formula; space group; theory; result; measured
L10 CoPt; P4/mmm; r2SCAN meta-GGA; "electronic density of states near the Fermi level (within about 0.2 eV) 0.754 states/eV per atom; Fermi velocity averaged over the Fermi surface 4.518 10⁵ m/s; spin polarization near the Fermi level -60.70 %; largest single-site spin moment (m_max) 2.164 μB"; ordered moment = 1.7 μB (for Co, on a powder)
ZrIrGa5; P4/mmm; LAK; electronic density of states near the Fermi level (within about 0.2 eV) 0.327 states/eV per atom; -